Computed values

[HSE] orthorhombic BiInO4 (Cmcm, No. 63), same cell size and shape as InVO4: theoretical Eg^dir = 1.766 eV
[HSE] triclinic Pb2ZnMg3S4Se2 (P1, No. 1), same cell size and shape as Mg3ZnCd2S4Se2: theoretical Eg^dir = 2.953 eV
[MN12-SX] rhombohedral gallium monosulfide (R-3m, No. 166), (10-10) biaxial strain, ε = +1%: theoretical Eg^dir = 2.634 eV; vs experiment: GaS (3-layer polytype, R-3m): band gap = 2.55 eV (film, room-temperature photoluminescence)
[DD-r²SCANH+SOC] rhombohedral W2S3Se (R3m, No. 160), (0001) biaxial strain, ε = -1.2%: theoretical Eg^dir = 2.078 eV